Relaxed structures from a DFT study of Ni on Y's site in Y3Al5O12 (Ia-3d)

They can include metastable forms and reference structures, such as a clean host or a free molecule. Learned potentials proposed many of the starting structures, and made any amorphous part.

A periodic cell (Al40NiO96Y23, charge +2, atomic moments summing to 2.7 μB), relaxed in r2SCAN with forces of up to 0.11 eV/Å left:
160
Lattice="0 0 -12.0104 0 12.0104 0 12.0104 0 0" pbc="T T T"
Al 8.994 1.493 -12.003
Al 3.005 4.502 -11.986
Al 6 6.007 -12.004
Al 2.981 10.505 -11.997
Al 5.984 12.009 -11.993
O 0.584 7.771 -11.698
O 11.389 10.222 -11.665
O 5.364 1.773 -11.594
O 6.604 4.215 -11.624
O 1.733 11.633 -11.466
O 7.783 0.36 -11.386
O 4.206 5.645 -11.365
O 10.222 6.378 -11.412
O 9.646 2.6 -10.781
O 2.4 3.356 -10.758
O 8.416 8.649 -10.803
O 3.615 9.387 -10.784
Al 11.919 8.946 -10.595
Y 0.035 3.05 -10.54
Al 6.02 2.99 -10.495
Y 6.021 9.009 -10.52
O 11.526 0.684 -10.351
O 0.37 5.403 -10.234
O 6.371 6.622 -10.208
O 5.594 11.398 -10.192
O 8.655 4.778 -9.613
O 2.599 7.249 -9.61
O 9.432 10.8 -9.59
O 3.261 1.198 -9.479
O 1.26 9.329 -9.492
O 7.243 2.386 -9.365
O 4.793 3.584 -9.363
O 10.79 8.393 -9.381
Y 7.521 0 -8.999
Al 3.03 3.049 -8.98
Al 9.033 2.989 -8.997
Al 1.48 6.004 -9.008
Y 4.533 6.011 -8.987
Al 7.519 6.002 -9.011
Y 10.504 6.006 -9.008
Al 3.04 9.034 -9.011
Al 9.016 9.013 -9.01
Al 4.471 11.991 -8.98
Al 10.582 11.999 -8.988
O 10.844 3.601 -8.659
O 1.216 2.259 -8.597
O 4.781 8.486 -8.635
O 7.24 9.624 -8.642
Ni 1.814 0.424 -8.522
O 9.434 1.196 -8.387
O 2.619 4.795 -8.419
O 8.643 7.224 -8.403
O 3.121 10.934 -8.404
O 11.967 11.51 -7.972
O 5.606 0.604 -7.787
O 6.378 5.397 -7.799
O 0.371 6.627 -7.798
Y 6.028 3.015 -7.489
Al 11.997 2.981 -7.487
Y 0.029 8.991 -7.52
Al 6.026 9.033 -7.502
O 3.61 2.671 -7.201
O 8.43 3.369 -7.224
O 2.422 8.675 -7.233
O 9.659 9.406 -7.238
O 1.819 0.472 -6.552
O 10.232 5.639 -6.621
O 4.226 6.393 -6.633
O 7.784 11.649 -6.614
O 11.4 1.781 -6.366
O 0.621 4.212 -6.397
O 6.611 7.805 -6.382
O 5.37 10.245 -6.396
Al 0.029 0.035 -6.006
Al 6.005 0.008 -5.994
Y 9.002 1.509 -5.994
Y 3.019 4.534 -5.967
Al 9.018 4.511 -6.003
Al 0.004 6.009 -6.014
Al 6.013 6.016 -5.998
Al 3.014 7.526 -6.016
Y 9.012 7.513 -6.007
Y 2.989 10.527 -5.96
Al 9.005 10.514 -6.025
Al 3.071 1.564 -5.94
O 11.419 7.811 -5.663
O 0.604 10.253 -5.679
O 6.606 1.799 -5.632
O 5.405 4.23 -5.627
O 10.254 11.642 -5.488
O 4.229 0.379 -5.372
O 7.797 5.642 -5.41
O 1.795 6.391 -5.419
O 2.408 2.669 -4.758
O 9.615 3.378 -4.788
O 3.609 8.654 -4.795
O 8.403 9.39 -4.805
Y 0.001 3.023 -4.498
Al 6.007 3.014 -4.489
Y 6.006 9.018 -4.503
Al 12.009 9.031 -4.53
O 0.379 0.614 -4.233
O 11.647 5.405 -4.239
O 5.635 6.621 -4.216
O 6.372 11.407 -4.211
O 8.639 1.21 -3.615
O 3.373 4.806 -3.595
O 9.376 7.224 -3.624
O 2.629 10.806 -3.618
O 4.788 2.409 -3.358
O 7.221 3.61 -3.355
O 1.213 8.423 -3.399
O 10.786 9.629 -3.405
Al 1.503 0.013 -3.012
Y 4.505 0.004 -2.982
Al 7.5 0.005 -2.993
Y 10.502 -0.001 -3.04
Al 3.003 3.022 -2.981
Al 9.007 3.006 -3.001
Y 1.501 6.013 -3.012
Al 4.507 6.019 -2.994
Y 7.505 6.007 -3.001
Al 10.507 6.004 -3.024
Al 3.002 9.017 -3.005
Al 9.003 9.01 -3.015
O 10.791 2.389 -2.64
O 1.208 3.625 -2.632
O 7.218 8.413 -2.635
O 4.784 9.622 -2.633
O 2.627 1.222 -2.387
O 9.38 4.793 -2.398
O 3.365 7.233 -2.397
O 8.642 10.803 -2.394
O 6.369 0.61 -1.769
O 5.627 5.403 -1.774
O 11.644 6.601 -1.812
O 0.349 11.403 -1.828
Y 12.003 9.001 -1.55
Y 5.996 3.002 -1.486
Al 11.999 3.01 -1.516
Al 5.997 9.012 -1.503
O 8.403 2.632 -1.202
O 3.598 3.368 -1.191
O 9.616 8.635 -1.23
O 2.389 9.382 -1.219
O 10.226 0.371 -0.591
O 1.792 5.626 -0.598
O 7.787 6.37 -0.597
O 4.195 11.645 -0.585
O 0.607 1.8 -0.388
O 11.398 4.216 -0.371
O 5.394 7.793 -0.368
O 6.595 10.228 -0.361
Al 0.02 11.99 -0.075
Y 2.952 1.484 -0.022
Y 9.002 4.508 -0.007
Al 12.003 6.001 -0.029
Y 3.005 7.512 -0.042
Al 9.006 7.507 -0.013
Y 8.995 10.505 -0.021

A periodic cell (Al40NiO96Y23, charge +4, atomic moments summing to 0.9 μB), relaxed in r2SCAN:
160
Lattice="0 0 -12.0104 0 12.0104 0 12.0104 0 0" pbc="T T T"
Al 8.98 1.5 -11.975
Al 3.022 4.456 -11.981
Al 5.971 12.003 -12
Al 11.941 11.97 -11.965
O 0.707 7.768 -11.683
O 11.28 10.076 -11.659
O 1.688 11.484 -11.718
O 5.324 1.75 -11.591
O 6.612 4.187 -11.632
O 7.752 0.372 -11.388
O 4.231 5.595 -11.378
O 10.379 6.801 -11.34
Al 11.326 8.464 -10.9
O 9.652 2.61 -10.777
O 2.383 3.318 -10.76
O 8.453 8.68 -10.793
O 3.539 9.346 -10.73
Y 0.004 3.043 -10.499
Al 6.007 2.968 -10.509
Y 6.081 8.976 -10.52
O 0.351 5.413 -10.222
O 6.396 6.606 -10.24
O 5.55 11.394 -10.209
O 11.908 0.569 -10.119
O 8.688 4.823 -9.659
O 2.643 7.199 -9.589
O 9.429 10.833 -9.601
O 3.009 1.073 -9.466
O 7.236 2.402 -9.37
O 4.759 3.514 -9.38
O 10.871 8.447 -9.254
Al 4.415 0.037 -9.042
Y 7.499 0.013 -9.007
Al 10.558 0.04 -9.037
Al 2.982 3.006 -8.974
Al 9.014 3.01 -9.006
Y 4.544 5.907 -9.026
Al 1.495 5.99 -9.002
Al 7.538 6.023 -9.024
Al 3.227 8.801 -8.979
Al 9.032 9.062 -8.959
Y 10.515 5.985 -8.906
O 1.898 10.748 -8.867
Ni 1.313 0.473 -8.598
O 10.798 3.64 -8.624
O 4.905 8.357 -8.636
O 7.262 9.645 -8.641
O 1.137 2.351 -8.516
O 9.421 1.231 -8.415
O 2.599 4.751 -8.42
O 8.661 7.249 -8.401
O 3.305 10.68 -8.409
O 5.542 0.601 -7.819
O 6.4 5.388 -7.819
O 0.401 6.633 -7.778
O 11.791 11.616 -7.818
Y 6.022 3.015 -7.498
Y 0.071 8.985 -7.492
Al 6.079 9.018 -7.494
Al 11.922 3.046 -7.421
O 2.417 8.622 -7.295
O 3.613 2.659 -7.229
O 8.424 3.394 -7.222
O 9.669 9.443 -7.214
O 1.824 0.442 -6.758
O 4.232 6.365 -6.655
O 10.24 5.656 -6.596
O 7.769 11.661 -6.63
O 0.602 4.245 -6.352
O 6.647 7.802 -6.365
O 5.359 10.231 -6.428
O 11.39 1.81 -6.304
Al 5.981 0.003 -6.021
Al 11.981 0.047 -5.954
Al 3.045 1.547 -6.011
Y 8.981 1.528 -5.998
Y 3.014 4.511 -5.981
Al 9.013 4.525 -5.99
Al 0.023 6.026 -5.986
Al 6.019 6.009 -6.011
Al 3.026 7.489 -6.035
Y 9.019 7.529 -5.992
Al 8.993 10.54 -6.009
Y 2.988 10.495 -5.932
O 6.58 1.786 -5.651
O 11.442 7.845 -5.674
O 0.621 10.276 -5.678
O 5.407 4.226 -5.64
O 4.17 0.348 -5.399
O 7.8 5.655 -5.4
O 1.809 6.385 -5.404
O 10.225 11.664 -5.424
O 2.382 2.62 -4.788
O 9.611 3.39 -4.776
O 3.611 8.639 -4.83
O 8.407 9.405 -4.793
Al 5.998 3.008 -4.5
Y 12 3.051 -4.464
Y 6.018 9.01 -4.507
Al 0.013 9.053 -4.523
O 0.391 0.584 -4.208
O 11.651 5.428 -4.218
O 5.631 6.611 -4.23
O 6.358 11.413 -4.236
O 8.634 1.219 -3.612
O 3.372 4.768 -3.607
O 9.396 7.24 -3.63
O 2.632 10.783 -3.614
O 4.78 2.387 -3.377
O 7.217 3.598 -3.362
O 1.236 8.416 -3.422
O 10.829 9.671 -3.377
Al 1.528 0.001 -3.002
Y 4.512 0 -3.004
Al 7.484 0.011 -3.012
Y 10.479 0.035 -3.004
Al 2.999 2.998 -3
Al 9 3.018 -2.999
Y 1.518 5.998 -3.018
Al 4.515 5.983 -3.012
Y 7.51 6.002 -3.029
Al 10.517 6.027 -3
Al 3.032 8.973 -3.027
Al 9.011 9.022 -3.02
O 4.792 9.608 -2.653
O 10.781 2.385 -2.61
O 1.203 3.603 -2.606
O 7.223 8.401 -2.639
O 2.63 1.211 -2.377
O 9.389 4.802 -2.386
O 3.379 7.198 -2.418
O 8.64 10.826 -2.404
O 6.359 0.601 -1.776
O 5.644 5.391 -1.784
O 11.671 6.612 -1.789
O 0.415 11.395 -1.739
Y 0.081 9.01 -1.567
Y 5.988 2.987 -1.499
Al 11.983 3.017 -1.478
Al 5.995 8.995 -1.517
O 9.582 8.651 -1.264
O 2.448 9.311 -1.253
O 8.408 2.637 -1.189
O 3.602 3.332 -1.196
O 1.82 5.583 -0.599
O 7.819 6.339 -0.586
O 4.196 11.622 -0.588
O 10.227 0.359 -0.506
O 5.406 7.783 -0.363
O 6.587 10.21 -0.365
O 0.551 1.788 -0.335
O 11.369 4.264 -0.344
Y 2.932 1.481 -0.056
Al 8.936 7.557 -0.063
Y 9.003 4.479 -0.018
Al 0.081 5.994 -0.037
Al 6.008 5.975 -0.002
Y 3.027 7.45 -0.028
Al 3.067 10.405 -0.042
Y 8.957 10.528 -0.05

A periodic cell (Al40NiO96Y23, charge +3, atomic moments summing to 1.7 μB), relaxed in r2SCAN with forces of up to 0.18 eV/Å left:
160
Lattice="0 0 -12.0104 0 12.0104 0 12.0104 0 0" pbc="T T T"
Al 11.966 0 -11.998
Al 8.982 1.497 -11.991
Al 2.996 4.485 -11.977
Y 9.005 4.5 -12.007
Al 6.002 5.994 -12.005
Al 5.988 12.006 -11.997
O 0.583 7.758 -11.692
O 11.382 10.216 -11.652
O 1.734 11.525 -11.709
O 5.343 1.763 -11.599
O 6.602 4.202 -11.624
O 7.768 0.356 -11.384
O 4.202 5.627 -11.36
O 10.222 6.374 -11.41
O 9.643 2.601 -10.78
O 2.388 3.329 -10.756
O 8.419 8.648 -10.801
O 3.623 9.372 -10.797
Al 11.911 8.93 -10.592
Y 0.007 3.012 -10.526
Al 6.014 2.975 -10.5
Y 6.025 8.997 -10.517
O 11.885 0.599 -10.179
O 0.36 5.384 -10.23
O 6.36 6.616 -10.206
O 5.548 11.411 -10.196
O 8.641 4.779 -9.61
O 2.58 7.243 -9.612
O 9.467 10.818 -9.602
O 3.097 1.139 -9.458
O 1.261 9.301 -9.495
O 7.237 2.374 -9.365
O 4.776 3.55 -9.375
O 10.792 8.388 -9.368
Al 10.625 0.025 -9.04
Al 3.018 3.037 -8.983
Al 9.022 2.991 -9.006
Al 1.463 5.992 -9.006
Y 4.517 6 -8.987
Al 7.515 6.005 -9.01
Y 10.49 5.998 -9.011
Al 3.037 9.022 -9.009
Al 9.024 9.019 -9.011
Al 4.396 11.977 -8.98
Y 7.51 12.008 -9.008
O 10.82 3.615 -8.648
O 4.778 8.471 -8.635
O 7.244 9.633 -8.648
Ni 1.535 0.444 -8.544
O 1.177 2.304 -8.523
O 9.457 1.202 -8.412
O 2.6 4.78 -8.424
O 8.637 7.228 -8.401
O 3.084 10.873 -8.415
O 11.938 11.553 -7.878
O 5.559 0.591 -7.8
O 6.366 5.392 -7.805
O 0.362 6.621 -7.79
Y 6.023 3.009 -7.498
Y 0.038 8.951 -7.508
Al 6.028 9.03 -7.509
Al 11.934 3.016 -7.444
O 3.622 2.677 -7.223
O 8.422 3.364 -7.221
O 2.414 8.644 -7.23
O 9.669 9.416 -7.243
O 1.828 0.489 -6.685
O 10.229 5.638 -6.612
O 4.221 6.375 -6.636
O 7.777 11.651 -6.631
O 0.604 4.224 -6.375
O 6.611 7.803 -6.386
O 5.365 10.241 -6.406
O 11.392 1.782 -6.332
Al 5.995 0.001 -6.014
Al 11.994 0.023 -5.973
Y 8.992 1.508 -6
Al 3.088 1.57 -5.983
Y 3.008 4.526 -5.972
Al 9.009 4.511 -6.001
Al 6.01 6.011 -5.998
Al 12.009 6.011 -6
Al 3.012 7.505 -6.013
Y 9.012 7.512 -6.012
Y 2.994 10.493 -5.983
Al 8.999 10.516 -6.032
O 11.422 7.815 -5.651
O 0.614 10.261 -5.677
O 6.59 1.788 -5.641
O 5.4 4.225 -5.632
O 10.238 11.641 -5.461
O 4.196 0.36 -5.387
O 7.792 5.644 -5.41
O 1.793 6.38 -5.408
O 2.398 2.637 -4.781
O 9.611 3.376 -4.785
O 3.612 8.644 -4.805
O 8.41 9.392 -4.806
Al 6.002 3.009 -4.495
Y 12.003 3.036 -4.484
Al 0.004 9.04 -4.522
Y 6.008 9.01 -4.506
O 0.403 0.583 -4.229
O 11.643 5.4 -4.227
O 5.633 6.613 -4.219
O 6.371 11.406 -4.227
O 8.645 1.202 -3.617
O 3.37 4.782 -3.607
O 9.384 7.23 -3.621
O 2.64 10.787 -3.621
O 4.783 2.398 -3.369
O 7.22 3.599 -3.362
O 1.211 8.414 -3.398
O 10.808 9.656 -3.381
Al 1.537 0.002 -3.014
Y 10.495 0.02 -3.008
Al 3.003 3.01 -2.996
Al 9.002 3.009 -2.998
Y 1.5 6 -3.008
Al 4.509 5.994 -3.003
Y 7.506 6.008 -2.999
Al 10.503 6.004 -3.015
Al 3.011 8.987 -3.022
Al 9.008 9.011 -3.014
Y 4.521 12.008 -3.006
Al 7.497 12.008 -3.002
O 10.791 2.373 -2.635
O 1.208 3.603 -2.63
O 7.227 8.41 -2.639
O 4.789 9.608 -2.634
O 2.64 1.218 -2.388
O 9.378 4.789 -2.394
O 3.368 7.205 -2.41
O 8.65 10.81 -2.392
O 6.374 0.605 -1.778
O 5.628 5.387 -1.776
O 11.644 6.596 -1.803
O 0.42 11.404 -1.765
Y 5.999 2.995 -1.494
Al 11.999 2.996 -1.505
Al 6.005 8.995 -1.506
Y 12.006 8.967 -1.535
O 8.398 2.622 -1.206
O 3.588 3.357 -1.192
O 9.617 8.635 -1.228
O 2.417 9.327 -1.247
O 10.227 0.371 -0.553
O 1.789 5.61 -0.593
O 7.783 6.367 -0.595
O 4.216 11.65 -0.616
O 0.591 1.778 -0.372
O 11.399 4.2 -0.363
O 5.391 7.78 -0.37
O 6.59 10.217 -0.359
Y 2.96 1.5 -0.06
Al 3.094 10.429 -0.074
Al 11.999 5.982 -0.019
Y 3.004 7.473 -0.039
Al 9.005 7.5 -0.012
Y 8.985 10.499 -0.011

A periodic cell (Al40NiO96Y23, charge +1, atomic moments summing to 1.8 μB), relaxed in r2SCAN:
160
Lattice="0 0 -12.0104 0 12.0104 0 12.0104 0 0" pbc="T T T"
Y 2.952 1.444 -11.983
Al 9.009 1.502 -11.984
Al 3.006 4.471 -11.991
Y 9.008 4.505 -12.005
Al 0.005 6.009 -12.006
Al 6.01 5.997 -12.008
Al 9.018 7.512 -12.008
Y 9.021 10.512 -12.007
Al 5.996 12.006 -12.007
O 5.368 1.769 -11.604
O 6.612 4.206 -11.627
O 0.617 7.79 -11.645
O 11.423 10.234 -11.63
O 1.801 11.602 -11.608
O 7.783 0.368 -11.392
O 4.227 5.607 -11.393
O 10.229 6.378 -11.398
O 9.64 2.621 -10.77
O 2.396 3.341 -10.757
O 8.424 8.653 -10.789
O 3.622 9.353 -10.802
Y 0.023 3.037 -10.5
Al 6.01 2.986 -10.501
Al 0.033 9.02 -10.515
Y 6.005 9.003 -10.519
O 0.375 5.396 -10.214
O 6.373 6.618 -10.216
O 5.583 11.43 -10.21
O 11.885 0.642 -10.072
O 8.64 4.802 -9.61
O 2.66 7.178 -9.615
O 9.425 10.83 -9.614
O 3.091 1.098 -9.465
O 7.23 2.399 -9.363
O 4.769 3.538 -9.371
O 10.819 8.423 -9.378
O 1.267 9.517 -9.366
Al 4.428 0.026 -9.01
Y 7.491 0.01 -9.012
Al 10.549 0.041 -9.033
Al 2.983 2.999 -8.968
Al 9.009 3.017 -9
Al 1.505 5.996 -8.997
Y 4.512 5.97 -9.012
Al 7.514 6.021 -9.004
Y 10.511 6.03 -9.01
Al 2.988 8.942 -9.032
Al 9.032 9.028 -9.013
Ni 1.201 0.496 -8.601
O 10.783 3.643 -8.632
O 4.791 8.417 -8.636
O 7.232 9.634 -8.648
O 1.186 2.467 -8.53
O 9.403 1.224 -8.404
O 2.628 4.778 -8.388
O 8.646 7.242 -8.397
O 3.472 10.675 -8.333
O 5.588 0.621 -7.805
O 6.378 5.399 -7.796
O 0.377 6.617 -7.788
O 11.759 11.541 -7.82
Y 6.008 3.017 -7.494
Y 0.055 8.99 -7.528
Al 6.02 9.019 -7.515
Al 11.941 3.074 -7.449
O 3.625 2.659 -7.208
O 8.409 3.379 -7.208
O 2.404 8.62 -7.202
O 9.648 9.422 -7.236
O 1.792 0.42 -6.749
O 10.226 5.65 -6.602
O 4.226 6.37 -6.612
O 7.772 11.655 -6.62
O 6.612 7.809 -6.375
O 5.372 10.238 -6.405
O 11.394 1.813 -6.348
O 0.593 4.252 -6.338
Al 5.98 0.013 -6.013
Al 11.991 0.035 -5.973
Al 3.018 1.525 -6.022
Y 8.987 1.52 -5.988
Y 3.006 4.511 -5.979
Al 9.007 4.522 -5.994
Al 0.002 6.027 -5.987
Al 6.008 6.011 -6
Al 3.019 7.496 -5.993
Y 9.02 7.522 -6.006
Y 2.967 10.485 -5.962
Al 8.995 10.524 -6.02
O 0.602 10.259 -5.658
O 6.586 1.788 -5.637
O 5.407 4.225 -5.624
O 11.416 7.813 -5.648
O 4.173 0.351 -5.407
O 7.794 5.656 -5.399
O 1.797 6.378 -5.383
O 10.224 11.655 -5.438
O 2.385 2.62 -4.794
O 9.609 3.386 -4.78
O 3.62 8.642 -4.788
O 8.402 9.395 -4.799
Al 5.998 3.005 -4.492
Y 12.003 3.03 -4.477
Y 6.008 9.011 -4.497
Al 12.008 9.027 -4.513
O 0.395 0.605 -4.243
O 11.64 5.417 -4.204
O 5.636 6.613 -4.213
O 6.357 11.411 -4.225
O 8.633 1.216 -3.617
O 3.369 4.772 -3.601
O 9.379 7.229 -3.609
O 2.627 10.784 -3.61
O 4.782 2.386 -3.369
O 7.215 3.601 -3.359
O 1.213 8.412 -3.39
O 10.79 9.626 -3.387
Al 7.497 0.005 -3.007
Y 10.502 0.002 -3.005
Al 2.996 2.987 -2.986
Al 9.002 3.005 -2.992
Y 1.502 5.999 -2.99
Al 4.506 5.988 -3.001
Y 7.508 6.004 -2.995
Al 10.508 6.016 -2.99
Al 3.008 8.99 -2.998
Al 9.013 9.014 -3.004
Al 1.498 11.999 -3
Y 4.496 12.005 -2.977
O 10.79 2.381 -2.624
O 1.207 3.599 -2.622
O 7.227 8.414 -2.638
O 4.795 9.606 -2.633
O 2.619 1.203 -2.391
O 9.379 4.793 -2.389
O 3.371 7.201 -2.407
O 8.646 10.814 -2.392
O 6.378 0.613 -1.783
O 5.638 5.389 -1.783
O 11.647 6.613 -1.778
O 0.325 11.397 -1.831
Y 5.989 2.995 -1.487
Al 12 2.997 -1.487
Y 0.01 9.006 -1.506
Al 6.011 9.005 -1.499
O 8.414 2.623 -1.201
O 3.598 3.342 -1.199
O 9.62 8.646 -1.216
O 2.413 9.335 -1.234
O 1.793 5.611 -0.587
O 7.798 6.376 -0.594
O 4.246 11.621 -0.619
O 10.261 0.374 -0.5
O 11.401 4.218 -0.357
O 5.405 7.782 -0.374
O 6.615 10.218 -0.358
O 0.589 1.792 -0.346
Y 3.012 7.481 -0.013
Al 3.028 10.474 -0.031
Al 0.073 11.98 -0.012

A periodic cell (Al20NiO48Y11, charge +4, net moment 1 μB), relaxed in HSE06 with forces of up to 0.14 eV/Å left:
80
Lattice="6.0052 6.0052 -6.0052 6.0052 6.0052 6.0052 6.0052 -6.0052 -6.0052" pbc="T T T"
O 11.946 0.577 -10.125
Al 10.573 0.023 -9.071
Al 9.018 -2.967 -8.982
Al 14.995 3.001 -8.992
O 13.144 2.333 -8.525
O 9.412 1.191 -8.449
Al 11.907 3.014 -7.447
O 8.451 3.303 -7.235
O 7.775 -0.392 -6.617
O 6.615 -4.23 -6.354
O 11.364 1.793 -6.311
O 12.583 4.206 -6.345
Al 8.987 -1.528 -5.994
Al 11.982 0.016 -5.983
Y 8.992 1.445 -6.027
Al 9.114 4.389 -6.034
Y 14.951 4.52 -6.042
Al 11.989 5.992 -5.985
O 6.571 1.764 -5.696
O 7.724 5.486 -5.677
O 10.224 -0.399 -5.422
O 13.767 6.373 -5.399
O 8.393 -2.682 -4.772
O 14.478 2.639 -4.807
Al 5.559 2.786 -4.778
O 9.55 3.317 -4.723
Y 6.027 -2.978 -4.512
Y 12.083 2.977 -4.493
O 12.428 0.573 -4.255
O 6.346 -0.62 -4.234
O 11.555 5.407 -4.214
O 8.623 1.187 -3.591
O 15.445 4.798 -3.618
O 9.014 7.082 -3.469
O 13.233 8.399 -3.401
O 4.881 2.429 -3.282
Y 10.517 -0.093 -3.052
Y 4.506 -0.055 -2.975
Al 7.474 -0.029 -3.006
Al 9.224 2.785 -2.965
Al 10.413 6.036 -3.039
Y 13.505 5.994 -3.019
Al 15.028 8.97 -3.024
O 7.923 4.765 -2.946
O 4.79 -2.391 -2.651
O 10.9 2.312 -2.63
O 13.253 3.618 -2.643
Ni 7.315 6.471 -2.622
O 8.611 -1.246 -2.417
O 2.669 1.225 -2.402
O 9.269 4.675 -2.436
O 6.365 0.601 -1.777
O 5.813 5.612 -1.849
O 11.563 6.584 -1.827
Y 12.068 9.016 -1.582
Al 12.066 2.995 -1.491
Y 6.042 2.917 -1.44
O 8.401 2.617 -1.28
O 3.643 3.374 -1.202
O 9.64 8.665 -1.242
O 7.836 6.414 -0.797
O 4.203 -0.381 -0.593
O 10.215 0.364 -0.57
O 11.346 4.201 -0.411
Y 2.961 1.498 -0.058
Al 9.022 7.536 -0.066
Al 11.948 0.007 -0.032
Al 8.979 1.488 -0.007
Al 11.986 5.962 -0.046
Y 8.989 4.484 0.079
O 6.617 4.224 0.322
O 11.344 10.222 0.332
O 5.355 1.793 0.372
O 10.199 6.416 0.613
O 9.632 2.609 1.188
Al 6.014 3.005 1.478
O 8.647 4.775 2.38
O 4.779 3.556 2.612
Al 7.544 6.014 2.99
O 6.397 5.402 4.21

A periodic cell (Al20NiO48Y11, charge +3, net moment 2 μB), relaxed in HSE06 with forces of up to 0.17 eV/Å left:
80
Lattice="6.0052 6.0052 -6.0052 6.0052 6.0052 6.0052 6.0052 -6.0052 -6.0052" pbc="T T T"
O 11.874 0.601 -10.193
Al 9.027 -2.975 -9.007
Al 10.624 0.015 -9.042
Al 9.035 2.97 -9.027
O 13.194 2.29 -8.539
O 9.45 1.186 -8.427
Al 11.942 2.993 -7.451
O 8.456 3.313 -7.245
O 7.786 -0.379 -6.614
O 6.603 -4.214 -6.381
O 12.591 4.211 -6.359
O 11.384 1.772 -6.329
Al 9.136 4.416 -6.075
Al 8.995 -1.512 -5.995
Al 11.992 0.014 -5.968
Y 8.994 1.472 -6.022
Y 14.99 4.519 -5.998
Al 11.995 6.005 -5.982
O 6.559 1.765 -5.699
O 7.736 5.512 -5.712
O 10.226 -0.378 -5.423
O 13.782 6.365 -5.387
O 8.404 -2.669 -4.772
O 14.436 2.658 -4.792
O 9.643 3.366 -4.783
Al 5.871 2.933 -4.599
Y 6.021 -2.979 -4.526
Y 12.035 3.014 -4.492
O 6.367 -0.611 -4.231
O 12.396 0.583 -4.213
O 11.566 5.405 -4.196
O 8.61 1.235 -3.605
O 15.461 4.814 -3.598
O 7.27 3.293 -3.503
O 9.104 7.141 -3.464
O 4.791 2.39 -3.352
O 13.236 8.4 -3.383
Al 9.033 -2.96 -2.991
Y 4.511 -0.01 -3.011
Al 7.476 -0.001 -3.004
Y 10.508 0.003 -3.003
Al 9.065 3.002 -2.993
Al 10.4 5.963 -2.987
Y 13.515 6.007 -3.001
O 4.826 -2.394 -2.646
O 10.797 2.433 -2.634
O 13.244 3.624 -2.644
Ni 7.563 6.446 -2.54
O 8.623 -1.212 -2.421
O 2.645 1.226 -2.392
O 9.082 4.865 -2.419
O 5.943 5.538 -1.889
O 6.37 0.614 -1.777
O 11.571 6.58 -1.816
Y 6.037 2.92 -1.485
Al 12.03 3.019 -1.508
Y 12.027 8.991 -1.534
O 8.413 2.638 -1.215
O 3.647 3.389 -1.208
O 9.635 8.682 -1.229
O 7.828 6.484 -0.674
O 4.217 -0.346 -0.612
O 10.216 0.373 -0.59
O 11.369 4.213 -0.39
Y 2.973 1.523 -0.085
Al 11.945 0.012 -0.014
Al 8.987 1.5 0.01
Y 8.994 4.488 0.024
Al 11.99 5.986 -0.032
Al 9.088 7.569 0.006
O 6.61 4.237 0.332
O 5.365 1.795 0.385
O 11.371 10.23 0.353
O 10.198 6.365 0.615
O 9.647 2.616 1.207
Al 6.02 3.012 1.489
O 8.654 4.778 2.392
O 4.793 3.594 2.624
Al 7.541 6.006 2.998
O 6.409 5.404 4.233

A periodic cell (Al20NiO48Y11, net moment 3 μB), relaxed in HSE06 with forces of up to 0.13 eV/Å left:
80
Lattice="6.0052 6.0052 -6.0052 6.0052 6.0052 6.0052 6.0052 -6.0052 -6.0052" pbc="T T T"
O 11.848 0.625 -10.139
Al 10.614 0.004 -9.027
Al 9.03 2.98 -9.018
O 13.242 2.348 -8.561
O 9.424 1.185 -8.43
Al 11.99 3.001 -7.477
O 8.43 3.325 -7.242
O 7.788 -0.377 -6.624
O 6.6 -4.205 -6.391
O 11.386 1.792 -6.351
O 12.611 4.213 -6.36
Al 9 -1.517 -6.016
Al 12.012 0.011 -6.003
Y 9.002 1.487 -6.006
Al 9.024 4.485 -6.042
Y 15.034 4.511 -5.989
Al 6.067 5.982 -5.989
O 6.588 1.771 -5.681
O 7.816 5.623 -5.574
O 10.233 -0.387 -5.442
O 13.8 6.363 -5.396
O 8.392 -2.641 -4.786
O 14.415 2.652 -4.795
O 9.606 3.369 -4.801
Y 6.034 -3.024 -4.509
Al 5.993 2.972 -4.522
Y 11.993 3.023 -4.494
O 6.368 -0.603 -4.226
O 12.381 0.606 -4.221
O 11.586 5.409 -4.205
O 8.671 1.179 -3.629
O 15.44 4.806 -3.599
O 9.207 7.179 -3.562
O 4.774 2.373 -3.381
O 7.2 3.445 -3.385
O 13.234 8.39 -3.384
Y 4.501 0 -3.005
Al 7.509 -0.002 -3.017
Y 10.511 -0.008 -3.009
Al 3.014 3.003 -3.003
Al 8.947 3.02 -3.028
Al 10.412 5.996 -3.002
Y 13.511 6 -3.009
Al 9.009 9.007 -2.995
Ni 7.514 6.317 -2.673
O 4.822 -2.41 -2.65
O 10.767 2.46 -2.638
O 13.227 3.617 -2.645
O 8.638 -1.221 -2.4
O 2.627 1.209 -2.404
O 9.161 4.899 -2.375
O 6.384 0.6 -1.797
O 5.817 5.458 -1.833
O 11.598 6.588 -1.817
Y 6.039 3.003 -1.539
Al 12.005 3.017 -1.51
Y 12.02 9.008 -1.521
O 8.416 2.626 -1.204
O 3.62 3.373 -1.222
O 9.635 8.66 -1.214
O 4.239 -0.38 -0.633
O 10.25 0.364 -0.557
O 7.781 6.452 -0.643
O 11.384 4.215 -0.372
Al 5.996 0.001 -0.003
Y 2.97 1.465 -0.003
Al 9.016 1.493 0.006
Y 8.984 4.506 -0.012
Al 11.992 5.998 -0.021
Al 9.034 7.54 0.001
O 5.393 1.782 0.365
O 6.622 4.224 0.359
O 11.413 10.211 0.362
O 10.198 6.364 0.595
O 9.634 2.629 1.207
Al 6.015 2.992 1.483
O 8.647 4.78 2.396
O 4.782 3.567 2.612
Al 7.509 5.993 3.001
O 6.344 5.378 4.178
